First-principles data

Task: estimate the GW (G0W0 from r2SCAN) result for Cs4Si2As3P (space group Cm).
Answer: calculated band gap 2.22 eV

Task: estimate the HISS result for MoS8Te3 (space group R-3m).
Answer: calculated band gap 0.00 eV

Q: What does HSEsol give for N2NbTa (space group Cmc21)?
A: The calculated band gap is 0.00 eV.

Q: What does PBEsol+D3(BJ) give for IGZO (space group R3m) (-1% biaxial strain in the (0001) plane)?
A: The calculated band gap is 1.19 eV.
As measured, unstrained InGaZnO4 (R-3m) has a band gap of 3.27 eV (powder, optical gap).

Task: estimate the DFT-LDA result for Te4TiZr (space group P2/m) (-2% uniaxial strain along [001]).
Answer: calculated band gap 0.00 eV

Q: What does HISS give for In2Ga2STe3 (space group P3m1) (+3% biaxial strain in the (0001) plane)?
A: The calculated band gap is 0.82 eV.

Q: What does PBE0+SOC give for F4MgRbTl (space group I4mm) (+2.4% biaxial strain in the (001) plane)?
A: The calculated band gap is 5.96 eV.

Task: estimate the HSE06 hybrid DFT result for In2Al (space group C2/m) (on the lattice of In2Sn) (remark: doubtful: it relaxed to a cell whose proportions differ from the given one's by over 8%).
Answer: calculated band gap 0.00 eV

Task: estimate the DFT-LDA result for vacancy-ordered double perovskite cesium tellurium chloride (space group Fm-3m).
Answer: calculated band gap 2.30 eV
In the lab, Cs2TeCl6 (Fm-3m) shows an optical gap of 3.15 eV (powder, 300 K, UV-vis absorption).

Q: What does HSE06 hybrid DFT give for Ag2BaSn2 (space group I4/mmm) (-1.5% biaxial strain in the (100) plane)?
A: The calculated band gap is 0.00 eV.

Q: What does RS-DDH give for BTO (space group C2221)?
A: The calculated band gap is 3.83 eV.
In experiments on BaTiO3 (perovskite, P4mm), the band gap is 3.3 eV (approximate).

Q: What does DFT (PBEsol) give for Y2NiZn (space group P4/mmm) (on the lattice of Y2AuZn)?
A: The calculated band gap is 0.00 eV.

Q: What does HSEsol give for 2H-cuprous aluminate (space group P63/mmc) (+1.6% biaxial strain in the (10-10) plane, other dimensions held)?
A: The calculated band gap is 3.38 eV.

Task: estimate the r2SCANh+SOC result for Hg2SeS (space group C2/m).
Answer: calculated band gap 0.89 eV

Task: estimate the DFT-LDA result for L12 Pt3Zn (space group Pm-3m).
Answer: calculated band gap 0.00 eV

Task: estimate the revPBE0 result for As2In7Sb5 (space group R3m) (+0.75% uniaxial strain along [11-20]).
Answer: calculated band gap 0.38 eV

Q: What does r2SCAN+SOC give for NiPd2Sc3 (space group P4/mmm)?
A: The calculated band gap is 0.00 eV.

Task: estimate the DD-RSH-CAM result for Br5ClCs2Ga2 (space group P1).
Answer: calculated band gap 5.97 eV

Task: estimate the DD-RSH-CAM result for ScCuOSe (space group P4/nmm) (on the lattice of ScCuOS).
Answer: calculated band gap 2.76 eV

Task: estimate the HSE06 hybrid DFT result for ScAlCO (space group P63mc) (-1.6% uniaxial strain along [1-100]).
Answer: calculated band gap 2.05 eV

Q: What does r2SCAN+SOC give for IrMo3Zr2 (space group R-3m)?
A: The calculated band gap is 0.00 eV.

Q: What does r2SCAN meta-GGA give for Na2LaBiS4 (space group P2/m) (+1.5% uniaxial strain along [100], other dimensions held)?
A: The calculated band gap is 2.24 eV.

Q: What does HSE06 hybrid DFT give for AuCoLi2O4 (space group Pm)?
A: The calculated band gap is 3.31 eV.

Task: estimate the DFT (PBEsol) result for cadmium telluride (space group R3m).
Answer: calculated band gap 0.67 eV
As measured, CdTe (zincblende, F-43m) has a band gap of 1.43 eV (298 K).